Calculated properties

Task: estimate the PBE+D3 result for BaV$_{2}$O$_{8}$Se in Pnma.
Answer: mean atomic volume 14.2 Å3/atom
As measured, BaV2O8Se (Pnma) has a volume of 14.02 Å³/atom (296 K, diffraction).

Q: What does AM05 give for 1T-nickel ditelluride in P$\bar{3}$m1?
A: The magnetic moment is 0.00 μ_B/atom.

Q: What does r2SCAN+rVV10, Reuss's bound, as under hydrostatic pressure give for siderite (FeCO3) in R-3c?
A: The incompressibility is 125 GPa.
When it is measured, the bulk modulus is 117 GPa (siderite, 300 K).

Task: estimate the r²SCAN result for cubic nickel chromite.
Answer: incompressibility 189 GPa
In experiments on NiCr2O4 (I41/amd), the bulk modulus is 183 GPa (powder, 300 K, synchrotron XRD in helium-loaded diamond-anvil cell).